{"compound": "ZrSeTe", "space_group": "C2/m, monoclinic", "method": "r2SCAN+D3(BJ)", "minimum distance from Zr to its nearest neighbors [Å]": 2.677, "maximum first-shell bond length around zirconium [Å]": 2.917}
{"compound": "InB4N5", "space_group": "I-4, tetragonal", "method": "HSE06", "calculated minimum vertical band gap [eV]": 6.153, "hole effective mass (harmonic mean over directions) [mₑ]": 0.867}
{"compound": "GaRu2Mn", "space_group": "R-3m, rhombohedral", "system": "(10-10)-plane biaxial strain: -1.5%", "method": "PBEsol+DMFT", "largest paramagnetic-state d-shell local moment at long times [μ_B]": 2.788, "largest instantaneous d-shell moment m_inst [μ_B]": 3.124}
{"compound": "SiGe4C3", "space_group": "I-42m, tetragonal", "method": "PBEsol", "hole effective mass (harmonic mean over directions) [mₑ]": 0.261}
{"compound": "ordered RbMg0.5Cd0.5F3", "space_group": "Fm-3m, cubic", "system": "(001)-plane biaxial strain: -2%", "method": "r2SCANh", "calculated minimum vertical band gap [eV]": 7.010}
{"compound": "HfMn2TeO8", "space_group": "Cmmm, orthorhombic", "system": "magnetic moments reversed on every other (001) plane", "method": "PBEsol+SOC", "net magnetic moment μ [μ_B/atom]": 0.00}
{"compound": "Al3PtFe2", "space_group": "P4/mmm, tetragonal", "system": "uniaxial strain ∥ [100]: +2%", "method": "PBEsol+DMFT", "largest paramagnetic-state d-shell local moment at long times [μ_B]": 0.346, "largest instantaneous d-shell moment m_inst [μ_B]": 1.645, "ratio of the quasiparticle effective mass to the band mass": 1.464}
{"compound": "Ni4PtRh5", "space_group": "P3m1, trigonal", "system": "uniaxial strain ∥ [0001]: -1.2%", "method": "HSE12", "calculated band gap Eg [eV]": 0.00}
{"compound": "ZnV3", "space_group": "Pm-3m, cubic", "method": "PET-OMat-S (machine-learned potential)", "lowest optical phonon frequency at Γ (imaginary shown as negative) [cm⁻¹]": 180.5}
{"compound": "GaHg2AuTe4", "space_group": "I-4, tetragonal", "method": "r2SCANh", "remark": "doubtful: the run may have ended in a false, metastable or unconverged electronic or spin state", "calculated band gap Eg [eV]": 0.17}
{"compound": "ZrSn2Se3S3", "space_group": "R3", "method": "r2SCAN+D3(BJ)", "hole effective mass (harmonic mean over directions) [mₑ]": 0.454}
{"compound": "GaMn3Sc2", "space_group": "R-3m, rhombohedral", "system": "pressurized to 5 GPa", "method": "r2SCAN", "DOS near EF (about ±0.2 eV) [states/eV per atom]": 0.723}
{"compound": "FeNi4In5", "space_group": "P4/mmm", "method": "MACE-MPA-0 (machine-learned potential)", "formation enthalpy [eV atom⁻¹]": -0.01}
{"compound": "CuPd", "space_group": "R-3m, rhombohedral", "system": "pressurized to 3 GPa", "experiment": "CuPd (Pm-3m) at ambient pressure: volume 13.34 Å³/atom (diffraction)", "method": "LDA", "volume [Å³/atom]": 12.5}
{"compound": "SnAu6Pd", "space_group": "I4/mmm, tetragonal", "system": "lattice parameters set to PdAu6Ga values", "method": "r2SCAN", "DOS near EF (about ±0.2 eV) [states/eV per atom]": 0.230, "G_VRH [GPa]": 36.82, "isotropic Young's modulus in the Voigt–Reuss–Hill (VRH) scheme [GPa]": 103.5, "elastic tensor component C11 [GPa]": 214.5, "elastic tensor component C12 [GPa]": 180.5, "elastic tensor component C13 [GPa]": 163.3}
{"compound": "Dy2BiO2", "space_group": "I4/mmm", "system": "at 2.5 GPa", "method": "PBEsol", "volumetric strain [%]": -3.908}